Calculated properties

In experiments on unstrained La2O2S (P-3m1), the volume is 19.70 Å³/atom (diffraction). MACE-MPA-0 (machine-learned potential) predicts that hexagonal lanthanum oxysulphide (biaxially strained by +2.4% in the (0001) plane) has an atomic volume of 20.5 Å3/atom. RPBE gives L12 ScPt3 in Pm-3m a D(E) averaged from about 0.2 eV below to about 0.2 eV above EF of 0.670 states/eV per atom and an average Fermi velocity of 3.936 10⁵ m/s. As measured, unstrained GaAs (F-43m) has a volume of 22.59 Å³/atom (diffraction). GFN1-xTB (tight binding) gives zinc-blende GaAs in F-43m (+4.5% biaxial strain in the (001) plane) an atomic volume of 25.0 Å3/atom. PET-OMat-S (machine-learned potential) gives TiMoN (titanium molybdenum nitride) in I41md an elastic stiffness coefficient c44 of 72.76 GPa, a polycrystalline Poisson's ratio ν (Hill average) of 0.336, an aggregate compressional wave velocity VP of 6.578 km/s, a polycrystalline transverse sound velocity of 3.272 km/s and a ΘD (elastic) of 472.6 K. When GeTe (R3m) is measured, the hole mass is 0.3 m_e (2e+20 carriers per cm³, density-of-states), the shear modulus is 20 GPa (resonant ultrasound spectroscopy at room temperature) and the Young's modulus is 50.9 GPa (resonant ultrasound spectroscopy at room temperature). PBEsol gives α-germanium(II) telluride in R3m a hole conductivity effective mass (directional harmonic mean) of 0.128 mₑ, a Hill shear modulus of 33.20 GPa, a Hill Young's modulus EH of 79.58 GPa, an elastic stiffness coefficient c11 of 105.9 GPa and an elastic stiffness coefficient c12 of 19.16 GPa. As measured, unstrained BN (F-43m) has a volume of 5.91 Å³/atom (diffraction). GFN1-xTB (tight binding) gives boron nitride in P-6m2 (biaxially strained by -3% in the (0001) plane) an atomic volume of 8.8 Å3/atom. In the lab, unstrained SiC (F-43m) shows a volume of 10.35 Å³/atom (diffraction). GFN1-xTB (tight binding) gives 3C-carborundum (-2% [110] uniaxial strain) an atomic volume of 11.1 Å3/atom. PBEsol gives ordered Ge0.5Si0.5C in R3m (biaxially strained by -3.6% in the (11-20) plane) a unit-cell parameter c of 15.57 Å, a crystallographic density Dx of 4.767 g/cc, an average nearest-neighbour interatomic distance of 1.724 Å, a minimum distance from C to its nearest neighbors of 1.552 Å, a maximum first-shell C–neighbour separation r_max of 1.552 Å and a strain perpendicular to the (11-20) plane of 1.265 %. PBE gives B3N2P in I-4m2 (remark: doubtful) a hole conductivity effective mass (directional harmonic mean) of 0.281 mₑ. r2SCAN predicts that TaNb2CN2 in P3m1 has a ρab (phonon-limited, 300 K) of 16.39 micro-ohm cm, a phonon-limited electrical resistivity ρc at room temperature of 95.86 micro-ohm cm, an EPC constant λ of 0.308 and an electron mean free path at room temperature of 6.980 nm. LDA gives RhAl in P63/mmc an atomic volume of 13.5 Å3/atom. PBEsol gives 2H-CuInO2 in P63/mmc an electron band mass of 0.51 mₑ.